Computed values

r²SCAN+rVV10 run on C₂H₉N₁₁O₈ in C2/c, at 2 GPa finished: computed smallest direct gap = 3.214 eV
DSH+SOC run on C₄H₇I₂NS₂ in Cc, +0.8% uniaxial strain along [010] finished: computed smallest direct gap = 4.112 eV
M06-2X run on Ga₃Ca₃Si₂SbO₁₄ in P321 finished: computed smallest direct gap = 8.855 eV
PBEsol run on HfSrSb₂O₈ in P3̄, on the lattice of SrHfP2O8 finished: computed smallest direct gap = 2.251 eV
B1WC run on Hg3Be5S7Se in P3m1 finished: computed smallest direct gap = 1.363 eV
HSE06 run on orthopyroxene magnesium metagermanate, -1.5% biaxial strain in the (001) plane finished: computed smallest direct gap = 5.114 eV, hole mass (harmonic mean over directions) = 6.445 m_e, energy relative to the unstrained cell = 3.592 meV/atom, mean in-plane stress, positive in tension = -3.444 GPa [lab value: unstrained MgGeO3 (Pbca): optical gap 5.68 eV (polycrystal, 295 K, diffuse reflectance)]
HSE06@PBE run on HfO₂ (hafnium oxide), two-dimensional (2D) nanosheet finished: computed smallest direct gap = 7.069 eV
HSE06 run on CuSrSeF in P4/nmm, +1.5% biaxial strain in the (001) plane finished: computed smallest direct gap = 2.454 eV, median energy of the optical transitions = 6.992 eV [lab value: CuSrSeF (P4/nmm): band gap 2.8 eV (film, UV-vis-NIR optical transmission)]
SOGGA11-X run on IrKCs₂O₆ in Fm3̄m finished: computed smallest direct gap = 3.230 eV
evGW@r²SCAN run on Sn2SeTe in Pmn21, +2.4% uniaxial strain along [100] finished: computed smallest direct gap = 1.030 eV
HSE06 run on Ca₆LiNa₂N₃Se₃ in C2/m, -1.5% biaxial strain in the (100) plane finished: computed smallest direct gap = 1.693 eV
DD-RSH-CAM run on Ca2Ta2O7 in Fd-3m finished: computed smallest direct gap = 4.465 eV
HSE06 run on ordered In₀.₅Al₁.₅O₃ in C2/m finished: computed smallest direct gap = 5.119 eV
mBJ run on BiYTl₂S₄ in P2/m, on the lattice of K2YBiS4 finished: computed smallest direct gap = 1.803 eV
HSE06 run on NaB₆C in Amm2 finished: computed smallest direct gap = 2.627 eV, hole mass (harmonic mean over directions) = 0.439 m_e
N12-SX run on ordered RuGe₀.₅Si₀.₅ in P2₁ finished: computed smallest direct gap = 0.876 eV [lab value: RuGe0.5Si0.5 (alloy, P213): band gap 0.2 eV (electrical transport)]
HSE06 run on Bi₂LaLi₂K in P3̄m1 finished: computed smallest direct gap = 1.460 eV, hole mass (harmonic mean over directions) = 0.209 m_e
TASK run on Se2Te in C2 finished: computed smallest direct gap = 1.181 eV
r²SCAN-L run on MgGeTeO₆ in P312, on the lattice of CdGeTeO6 finished: computed smallest direct gap = 2.744 eV
r2SCAN run on Sc₂S₂Te in Immm, -1.5% biaxial strain in the (001) plane finished: computed smallest direct gap = 1.531 eV
HSE06 run on InI (indium(I) iodide) in Fm3̄m finished: computed smallest direct gap = 1.840 eV
r2SCAN run on C₁₀H₈Br₂Cl₂Bi₂Pt in P1̄ (remark: doubtful: the gap is so narrow that the bands may be crossed or inverted) finished: computed smallest direct gap = 0.472 eV
r2SCAN run on ordered Ba₁.₅Sr₀.₅MgSi₂O₇ in Cm, +3% uniaxial strain along [010], other dimensions held finished: computed smallest direct gap = 5.108 eV
r²SCANh run on C₁₂H₁₀Cl₂HgN₂O₄ in P1̄ finished: computed smallest direct gap = 3.511 eV
mBEEF run on HgZnCuBSe₄ in I4̄ finished: computed smallest direct gap = 0.622 eV
HSE06@PBE run on thiogallate-type cadmium aluminum selenide, -0.8% biaxial strain in the (001) plane finished: computed smallest direct gap = 2.993 eV [lab value: unstrained CdAl2Se4 (I-4): band gap 3.07 eV (single crystal, 85 K, transmittance and reflectance)]
LDA run on oxammite (C₂H₁₀N₂O₅), at 2 GPa finished: computed smallest direct gap = 3.228 eV
M06-SX run on Li₃N (lithium nitride) in Pm3̄m finished: computed smallest direct gap = 2.707 eV
TPSS run on Pb₂GeMgTe₄ in Cmmm (remark: doubtful: the gap is so narrow that the bands may be crossed or inverted) finished: computed smallest direct gap = 0.750 eV
HSEsol run on Pb5Se4Te in I4/mmm finished: computed smallest direct gap = 0.577 eV
optB88-vdW run on 6H-SiC in P63mc, +2.25% shear strain between [1-100] and [11-20] finished: computed smallest direct gap = 3.207 eV [lab value: unstrained SiC (cubic, F-43m): smallest direct gap 6.0 eV (300 K)]
PBEsol run on ordered Ga₀.₄Al₀.₆P in Cm, -1.5% uniaxial strain along [100] finished: computed smallest direct gap = 2.027 eV